Simulation summary

| crystal | symmetry | case | theory | remark | result | lab value |
|---|---|---|---|---|---|---|
| tetragonal CaRhBi₂ | P4/nmm | - | LDA | - | ΔH_f -0.5 eV atom⁻¹ | - |
| Ho2Ir2Si | C2/c | - | r2SCAN | - | ΔH_f -1.1 eV atom⁻¹ | - |
| monoclinic Mg₂GaPN₄ | Pc | - | r2SCAN | - | bulk modulus B_0 172 GPa | - |
| orthorhombic Pt₇Ag₃ | Amm2 | (100) face | r2SCAN | - | surface formation energy 1.7 J m⁻² | - |
| Cu3Au2 | I4/mmm | (105) surface | r2SCAN | - | WF 4.8 eV | - |
| tetragonal CaMn₂Ge₂ | I4/mmm | - | r2SCAN | - | minimum anti-site pair energy 2.60 eV | - |
| stibnite Sb₂S₃ | Pnma | - | r2SCAN+rVV10 | - | ΔH_f -0.3 eV atom⁻¹ | formation enthalpy = -36 kcal/mol (298 K) |
| tetragonal SrMg₃SiN₄ | I4₁/a | - | HSE06 | - | theoretical lowest direct bandgap 4.11 eV | - |
| Cs3Tb2Br9 | R-3c | (10-14) surface | r2SCAN+rVV10 | - | surface formation energy 0.2 J m⁻² | - |
| cubic antiperovskite Ca₃SbN | - | temperature: 300, doping: 20 | scattering in proportion to the density of states in r2SCAN with spin-orbit coupling | - | Seebeck coefficient α with DOS-proportional scattering at an n-type carrier density of 10²⁰ cm⁻³ and 300 K -39 uV/K; p-type Seebeck coefficient S (10²⁰ cm⁻³, 300 K, DOS-proportional scattering) 18 uV/K | - |
| hexagonal Mn₅Ge₃ | P6₃/mcm | (0001) face | r2SCAN | - | r²SCAN adsorption energy of H -0.50 eV; DFT-r2SCAN OH adsorption energy -0.74 eV; E_ads(H) − E_ads(OH) (r²SCAN) 0.23 eV | - |
| cubic CaCu₃Co₄O₁₂ | Im3̄ | - | r2SCAN | the magnetic order is undecided | maximum on-site magnetic moment 0.16 Bohr magnetons; saturation magnetization 0.07 T; absolute value of the spin polarization at E_F 97 % | - |
| tetragonal Hf₄NbN₄ | I4/m | (001) face | RPBE | on (001), nearest to Hf, at a higher saddle than the lowest, with the bond at 1.16 Å | RPBE energy of the N₂ dissociation transition state relative to the gas-phase molecule and clean surface 0.20 eV | - |
| CaLa2PtO6 | P21/c | (10-3) surface | r2SCAN+rVV10 | - | surface formation energy 1.8 J m⁻² | - |
| alpha-ThC2 | C2/c | - | r2SCAN | - | shear elastic modulus 53 GPa; Young's modulus 138 GPa | - |
| orthorhombic La₅Pb₂As | Pbam | ISPIN = 1 | r2SCAN+rVV10 | - | crystal density 7.39 g/cc; cohesive energy 4.74 eV atom⁻¹; electronic density of states at the Fermi level N(E_F) 0.961 per eV per atom | - |
| orthorhombic Ba₅Bi₂O₂ | Pnma | - | r2SCAN | - | magnetization M 0.0 μ_B/atom | - |
| orthorhombic Zn(NH₃)CO₃ | Pna2₁ | gap: HSE06 | the Bethe-Salpeter equation (on r2SCAN's bands, from HSE06's gap) | - | optical gap (first bright exciton, based on the HSE06 fundamental gap) 5.58 eV | - |
| monoclinic AlTaO₄ | P2/c | - | r2SCAN+rVV10 | - | volume 10 A^3/atom | AlTaO4 (C2/m): volume = 11.73 Å³/atom (diffraction) |
| cubic TiWTc₂ | Fm3̄m | (110) face | r2SCAN | - | surface formation energy 3.2 J m⁻² | - |
| cubic ordered HgSe₀.₂₅S₀.₇₅ | P4̄3m | - | HSE06 | - | theoretical lowest direct bandgap 0.22 eV | - |
| triclinic PrBi₇Ti₆O₂₄ | P1 | (114) face | r2SCAN | - | surface formation energy 1.0 J m⁻² | - |
| tetragonal Fe₅GaGe₂ | I4/mmm | (101) face | r2SCAN | on the Fe3Ge side of (101), next to Fe | r²SCAN barrier height E_b for dissociative chemisorption of gaseous CH₄ 1.027 eV; r2SCAN final-state (FS) energy of CH₄ split into neighbouring adsorbates -0.29 eV; r²SCAN transition state energy for dissociative chemisorption of CH₄ 1.03 eV | - |
| monoclinic Zn₁₆NbW₇O₃₂ | C2 | (010) face | r2SCAN+U | - | surface formation energy 0.3 J m⁻² | - |
| rhombohedral BaPb₃Bi | R3m | - | r2SCAN | - | crystal density 8.30 g/cc; formation energy ΔE_cp relative to the most competing phases 91 meV atom⁻¹; cohesive energy 2.91 eV atom⁻¹; electronic density of states at the Fermi level N(E_F) 0.54 per eV per atom | - |
| triclinic Ag₈CrSb₇S₈ | P1 | - | r2SCAN+rVV10 | - | ΔH_f -0.1 eV atom⁻¹ | - |
| monoclinic BaCaFeN₂ | C2/m | (001) face | r2SCAN | - | valence band maximum below the vacuum level 1.4 eV | - |
| monoclinic Bi₅Ir₂O₁₂ | C2/m | - | r2SCAN | - | crystal density 9.79 g/cc; cohesive energy 4.27 eV atom⁻¹; electronic density of states at the Fermi level N(E_F) 0.24 per eV per atom | - |
| orthorhombic La₂Al₂Sn | Cmcm | (010) face | r2SCAN | on (010), next to La | r2SCAN final-state (FS) energy of NH₃ split into neighbouring adsorbates -1.26 eV | - |
| half-Heusler TiRhSb | - | - | r2SCAN | - | ΔH_f -0.9 eV atom⁻¹ | - |
| orthorhombic ThTaB₄ | Cmmm | (130) face | r2SCAN+rVV10 | - | surface formation energy 2.7 J m⁻² | - |
| tetragonal CrBe₈Ge₃Si₄P₁₆ | I4̄ | - | r2SCAN | the magnetic order is undecided | magnetization M 0.1 μ_B/atom | - |